Computed values

HSE06 run on potassium metaborate (I4̄2d, #122) finished: calculated E_g^dir = 8.28 eV
LDA against the same mixture run on Ti₂FeRh₅B₂ (P4/mbm, #127), compare: mixture finished: formation energy with respect to competing phases (LDA) = 69 meV/atom
PBE run on tetragonal Na3SbS4 (P-421c) finished: modulus of rigidity (G) = 7.1 GPa, elastic modulus = 19 GPa
r2SCAN+U run on K₂Mn(SeO₃)₂ (R3̄m, #166) finished: largest site-resolved magnetic moment = 4.31 μ_B, magnetic polarization J = 0.00 T, energy advantage of parallel spin alignment over the best alternative arrangement = -5 meV per magnetic atom
r2SCAN+rVV10 run on K₂AgFeBr₆ (P2₁/c, #14) finished: atomic volume = 28 A^3/atom
r2SCAN+D3 run on LaSb₃F₁₂ (Cm, #8) finished: volumetric mass density = 5.23 g cm⁻³, E_compound − E_competing phases = 46 meV/atom
r2SCAN+rVV10 run on Cs3RbBiH (Cmc21) finished: volumetric mass density = 4.32 g cm⁻³, E_compound − E_competing phases = 24 meV/atom, cohesive energy (E_coh) = 1.77 eV atom⁻¹
r2SCAN run on quadruple perovskite DyCu₃Mn₄O₁₂ finished: formation enthalpy = -1.9 eV atom⁻¹
r2SCAN+U run on NiMn7O12 (C2/c) finished: largest site-resolved magnetic moment = 3.41 μ_B, magnetic polarization J = 1.40 T, energy advantage of parallel spin alignment over the best alternative arrangement = -6 meV per magnetic atom
TASK run on Ba₂SrMoO₆ (C2/m, #12) finished: calculated E_g^dir − E_g (TASK) = 0.13 eV
HSE06 run on terbium orthoniobate (I4₁/amd, #141) (remark: 4f levels left out) finished: calculated E_g = 5.8 eV
r2SCAN run on ScRh₆Si₄ (P6̄m2, #187) finished: atomic volume = 14 A^3/atom
HSE06 run on SrLuCuTe₃ (Cmcm, #63) finished: calculated E_g = 1.3 eV
r2SCAN run on YFe₈Ni₄ (I4/mmm, #139) finished: largest site-resolved magnetic moment = 2.91 μ_B, magnetic polarization J = 1.74 T, magnitude of the spin polarization at the Fermi level = 48 %, energy advantage of parallel spin alignment over the best alternative arrangement = 76 meV per magnetic atom
PBE run on CsBiS₂ (R3̄m, #166) finished: formation enthalpy = -0.8 eV atom⁻¹
HSE06 run on RbSbS2 (P-1) finished: calculated E_g^dir = 2.71 eV
r2SCAN run on Ce2W9O27 (Pmmm) (remark: the magnetic order is undecided) finished: net magnetic moment μ = 0.0 μB/atom
r2SCAN run on LiVN2 (P4/nmm) finished: net magnetic moment μ = 0.0 μB/atom
r2SCAN run on CsRhF₄ (I4/mcm, #140) finished: formation enthalpy = -2.3 eV atom⁻¹
evGW0 run on K2SnGeF6 (Pm) finished: calculated E_g = 6.9 eV
r2SCAN+U run on Cs2Co2O5 (Cmcm) finished: net magnetic moment μ = 0.0 μB/atom
r2SCAN run on Li₂W₂P₃Cl (R3̄m, #166) finished: K_0 = 90 GPa
r2SCAN run on YIrGa₄ (Pmma, #51) finished: volumetric mass density = 8.67 g cm⁻³, E_compound − E_competing phases = 97 meV/atom, cohesive energy (E_coh) = 4.38 eV atom⁻¹, D(E_F) = 0.28 per eV per atom
PBE run on sodium cyanate (Pnma, #62) finished: modulus of rigidity (G) = 10.8 GPa, elastic modulus = 28 GPa
r2SCAN+U run on FePdF₅ (C2/m, #12) finished: calculated E_g^dir = 2.11 eV
r2SCAN run on PdSbO4 (I41md) finished: K_0 = 195 GPa
PBEsol run on Ba₂SrTaO₆ (P1, #1) finished: formation enthalpy = -2.8 eV atom⁻¹
r2SCAN+U run on ZnCo₄SiO₈ (Imm2, #44) finished: largest site-resolved magnetic moment = 2.54 μ_B, magnetic polarization J = 0.00 T, energy advantage of parallel spin alignment over the best alternative arrangement = -10.5 meV per magnetic atom
r2SCAN+U run on VWO₄ (Cmmm, #65) finished: largest site-resolved magnetic moment = 1.55 μ_B, magnetic polarization J = 0.53 T, energy advantage of parallel spin alignment over the best alternative arrangement = 14 meV per magnetic atom
r2SCAN+U run on LuFeO₃ (Fddd, #70) finished: net magnetic moment μ = 0.0 μB/atom; vs observed: LuFeO3 (orthoferrite, Pnma): saturation moment per atom 0.0108 μB (in a saturating field, weak ferromagnetic moment of canted antiferromagnet)
r2SCAN+U run on Mn₂FeF₆ (C2/m, #12) finished: formation enthalpy = -2.8 eV atom⁻¹
r2SCAN+U run on CdCl2-type nickelous chloride finished: largest site-resolved magnetic moment = 1.67 μ_B, magnetic polarization J = 0.00 T, energy advantage of parallel spin alignment over the best alternative arrangement = -1 meV per magnetic atom; vs observed: ordered moment 2.11 μB (for Ni)